Computed values

## Nb5Mo4Rh in P4/mmm
DFT (r2SCAN) results
interband ε_2 at 0.5 eV: 151
interband ε_2 at 0.75 eV: 77
interband ε_2 at 1 eV: 60
interband ε_2 at 1.25 eV: 50
interband ε_2 at 1.5 eV: 44
interband ε_2 at 2 eV: 26

## C15H17N5O2 in P-1, no. 2
r2SCAN+rVV10 results
E(VB) − E(VB−1): 0.09 eV

## CdHg2S3 in Cc, no. 9
r2SCAN+rVV10 shifted to the HSE06 gap results
refractive index for 589 nm light polarised at an angle of 3° to the a-axis: 2.71
refractive index n along [010] at λ = 589 nm: 2.72
n (λ = 589 nm, E nearly ⊥ ab): 2.73

## Au2Na2Zn in Immm, no. 71
DFT (r2SCAN) results
interband ε_2 at 0.5 eV: 34
interband ε_2 at 0.75 eV: 21
interband ε_2 at 1 eV: 12
interband ε_2 at 1.25 eV: 13
interband ε_2 at 1.5 eV: 18
interband ε_2 at 2 eV: 5.9

## Ca3Ag4Sn4 in Immm
DFT (r2SCAN) results
⟨V_Bader⟩(Ca): 14.8 Å³
⟨V_Bader⟩(Ag): 24.6 Å³
⟨V_Bader⟩(Sn): 30.7 Å³

## Ca2Cu3Zn2 in C2/m, no. 12
DFT (r2SCAN) results
C46: 6.9 GPa

## AgBa2LiO4 in P4/mmm, no. 123
r2SCAN shifted to the HSE06 gap results
ordinary refractive index at 589 nm: 2.45
refractive index for 589 nm light polarised parallel to the c-axis: 1.94

## scandium sesquisulfide (Sc2S3) in Fddd, no. 70
DFT (r2SCAN) results
C11: 104 GPa
C12: 32.8 GPa
C13: 41.2 GPa
C22: 125 GPa
C23: 24.5 GPa
C33: 130 GPa

## V6Mo5Sn in Immm
DFT (r2SCAN) results
450 nm reflectance: 58 %
550 nm reflectance: 57 %
633 nm reflectance: 61 %
650 nm reflectance: 62 %

## C16H19BrO2S in P-1, no. 2
r2SCAN+rVV10 results
unsigned quadrupole coupling constant (QCC) of Br: 547 MHz
highest nuclear quadrupole resonance frequency of bromine: 273 MHz

## AlCrSi in Cm, no. 8
DFT (r2SCAN) results
max. atomic-sphere spin moment m_s: 1.28 Bohr magnetons

## CHfSZr in P-3m1, no. 164
DFT (r2SCAN) results
bulk modulus B: 178 GPa

## Ba3Sn2Ge4 in C2/m, 119Sn Mössbauer spectrum
DFT (r2SCAN) results
tin isomer shift referenced to SnO2 or CaSnO3: 2.11 mm/s
ΔE_Q(Sn): 1.08 mm/s
tin electric field gradient (V_zz): -13.0 ×10²¹ V/m²
quadrupole asymmetry parameter for tin: 0.20

## Sr2Ti2O5 in Cc
r2SCAN+U results
J_s: 0.18 T

## Na9Sn4 in P6_3/mmc, no. 194
DFT (r2SCAN) results
shear elastic modulus: 11.1 GPa
E-modulus: 28.0 GPa
lateral contraction ratio ν: 0.26
mass per unit volume: 3.12 g/cm^3
B: 19.6 GPa
universal elastic anisotropy (A_U): 0.91

## BLaNi3Pt in P6/mmm, no. 191
DFT (r2SCAN) results
absorption cross section per unit volume of a small sphere in water from 400 to 700 nm: 13 μm²/μm³
absorption cross section per unit volume of a small sphere in water from 700 to 1350 nm: 4.9 μm²/μm³

## MgTa4Ir5 in P4/mmm
DFT (r2SCAN) results
Ta–Ir nearest-neighbor distance: 2.70 angstrom
Mg–Ir nearest-neighbor distance: 2.75 angstrom

## Cr2LaO8Sr3 in Amm2, no. 38
r2SCAN+U results
bulk modulus B: 151 GPa

## BaRh3Si2 in P6/mmm
DFT (r2SCAN) results
Rh–Si nearest-neighbor distance: 2.44 angstrom
Ba–Si nearest-neighbor distance: 3.38 angstrom

## CoRu in Pmma, no. 51
DFT (r2SCAN) results
interband ε_2 at 3 eV: 24
interband ε_2 at 5 eV: 7.0

## VRhAl5 in P4/mmm
DFT (r2SCAN) results
wavelength of the dip in reflectivity: 430 nm
dip reflectivity R_dip: 44 %

## AlCdLa3S7 in P6_3, no. 173
DFT (r2SCAN) results
effective hole mass parallel to the ab plane: 2.8 m0
m*_h,∥c: 1.8 m0

## CuPbSm in P6_3mc, no. 186
DFT (r2SCAN) results
bulk modulus B: 75 GPa

## pentasodium aluminate (Na5AlO4) in Pbca, no. 61
DFT (r2SCAN) results
volume: 13.2 Å^3/atom
measured: volume = 13.29 Å³/atom (diffraction)